DFT results

When AlInMn4B4 (Cmmm) is calculated with DFT (PBEsol), the longest distance from B to its first shell of neighbours is 1.763 Å.
We ran MS2 on a two-dimensional structure of Mo2S3Se (remark: doubtful) and found that its electron affinity is 3.97 eV.
When MnZnSSe (R3m) is calculated with PET-OMat-S (machine-learned potential) (remark: not the ground state), the energy of formation is -0.45 eV/atom.
When GeTiO3 (P4mm) is calculated with DFT-LDA, the calculated smallest direct gap is 2.651 eV.
When Al2InScN4 (P4/mmm) is calculated with DFT (PBEsol) (remark: doubtful), the mean electron mass is 0.26 m_e.
We ran DFT-LDA on Sn2Au2NiIn (Immm) and found that its density of states within about 0.2 eV of the Fermi level is 0.450 states/eV per atom.
We ran rev-vdW-DF2 on WTiMo2Te8 (Pmm2) and found that its volume is 25.5 Å³/atom.
When PtMnBiO5 (P-1) is calculated with PBE+U, the energy of formation is -1.34 eV/atom.
We ran DFT (PBE) on Pb4SeSTe2 (P2/m) and found that its volume is 32.2 Å³/atom.
When a sheet of NbW2S5Se (+1.5% uniaxial strain along a shortest lattice vector) is calculated with DFT (PBE) (remark: doubtful), the work function is 5.79 eV.
When hcp Ir is calculated with DFT (PBE), the volume is 14.6 Å³/atom. Experimentally, Ir (Fm-3m) has a volume of 14.15 Å³/atom (diffraction).
We ran MACE-MPA-0 (machine-learned potential) on PtAgCu3 (R3m) and found that its energy of formation is 0.00 eV/atom.
When rhombohedral perovskite AlBiO3 ((0001) in-plane biaxial strain of +1%) is calculated with r2SCAN meta-GGA, the calculated band gap is 3.36 eV.
When PtHf3S8 (P2/m) is calculated with DFT-LDA, the hole mass (harmonic mean over directions) is 0.566 m_e.
We ran PBE+U on FeCaNa2F7 (Ima2) and found that its net moment is 0.46 μB/atom.
When MgO (Fm-3m) (+1.2% biaxial strain in the (111) plane) is calculated with GW (G0W0@PBE), the calculated smallest direct gap is 6.578 eV. In experiments on unstrained MgO (rock-salt, Fm-3m), the band gap is 7.8 eV (approximate).
We ran SevenNet-0 (machine-learned potential) on NbGe (Fm-3m) and found that its energy of formation is -0.25 eV/atom.
We ran DFT (PBEsol) on Ag3Cu3SnP (Pmm2) and found that its energy of formation is 0.10 eV/atom.
When wurtzite InAs (P63mc) is calculated with revPBE, the lowest optical phonon at the zone centre (negative if imaginary) is 40.38 cm⁻¹.
When NbRuCoAl (P4mm) (-2.4% biaxial strain in the (001) plane) is calculated with r2SCAN meta-GGA, the lowest optical phonon at the zone centre (negative if imaginary) is 162.3 cm⁻¹.
We ran DFT (PBEsol) on TiHf3O8 (I-42m) (under an applied pressure of 8 GPa) and found that its lattice constant a is 4.949 Å, its lattice constant c is 10.16 Å, its density is 9.492 g/cm³, its mean distance to the nearest neighbour is 1.963 Å, its shortest distance from O to its first shell of neighbours is 1.847 Å and its longest distance from O to its first shell of neighbours is 2.146 Å.
When Sn2SSe (Pmn21) (+1% uniaxial strain along [001]) is calculated with rev-vdW-DF2, the lattice constant a is 4.097 Å, the lattice constant b is 11.50 Å, the lattice constant c is 4.440 Å, the density is 5.532 g/cm³, the mean distance to the nearest neighbour is 2.715 Å and the shortest distance from S to its first shell of neighbours is 2.640 Å.
When Re2N3F3 (C2) (-0.75% uniaxial strain along [001]) is calculated with DFT (PBEsol), the lattice constant a is 8.529 Å, the lattice constant b is 5.181 Å, the lattice constant c is 4.569 Å, the density is 7.778 g/cm³, the mean distance to the nearest neighbour is 1.856 Å and the shortest distance from F to its first shell of neighbours is 1.982 Å.
We ran DFT (PBEsol) on ZrHfO4 (Pban) and found that its lowest optical phonon at the zone centre (negative if imaginary) is 94.53 cm⁻¹, its mean electronic relative permittivity is 5.368 and its long-wavelength refractive index (mean over directions) is 2.317.
When Au2CuSn3 (C2/m) (-3.6% biaxial strain in the (100) plane) is calculated with DFT-LDA, the density of states within about 0.4 eV of the Fermi level is 0.366 states/eV per atom.
We ran DFT (PBE) on Ni7Pd2Fe2Mn (Pmm2) (uniaxial strain ε = +1.6% along [010]) and found that its calculated band gap is 0.00 eV.
When Sn3Ge5 (P-43m) (at the lattice parameters of Sn3Si5) is calculated with DFT (PBEsol), the density of states at the Fermi level is 0.034 states/eV per atom.
We ran vdW-DF-C09 on InSi2VO8 (I-4m2) and found that its mean electron mass is 1.95 m_e.
When NiRuSi4 (R-3m) is calculated with DFT (PBE), the volume is 14.3 Å³/atom.
When In3P2As (P3m1) (-0.75% biaxial strain in the (0001) plane) is calculated with PET-OMat-S+D3(BJ) (machine-learned potential), the energy relative to the unstrained cell is 1.262 meV/atom and the mean in-plane stress, positive in tension is -0.993 GPa.
We ran MACE-MPA-0 (machine-learned potential) on Zr2HfBa3O9 (P4/mmm) and found that its elastic constant C44 is 80.47 GPa, its Poisson's ratio (Hill average) is 0.256, its longitudinal speed of sound in a polycrystal is 6.384 km/s, its transverse speed of sound in a polycrystal is 3.656 km/s and its elastic Debye temperature is 487.8 K.
When PtAg3 (P2/m) is calculated with optB88-vdW (remark: doubtful: it includes the strain energy of another functional's geometry), the energy of formation is 0.00 eV/atom.